DFT results

| Crystal | Space group | Case | Method | Result | measured |
|---|---|---|---|---|---|
| trigonal MgCd₂Zn₃O₆ (10-10) | No. 157 | 10.2 Å film | PBE | VBM depth below vacuum 5.77 eV | - |
| h-TiAl₂ | - | - | PBEsol | lattice parameter a 3.904 Å; b lattice parameter 12.07 Å; c 3.963 Å | a = 3.959, b = 12.094, c = 4.032 Å (diffraction, on the paper's own axes) |
| orthorhombic ordered Mo₀.₂₅W₀.₇₅S₂ | No. 44 | neutral vacancy on the tungsten sublattice (site 2 of 2), 24-atom cell, from the pure elements | MACE-MPA-0+D3(BJ) (machine-learned potential) | E_form 4.79 eV | - |
| tetragonal HfTiAg (100) | No. 107 | 4.6 Å film | PET-OMat-S (machine-learned potential) | γ_surf 1.71 J m⁻² | - |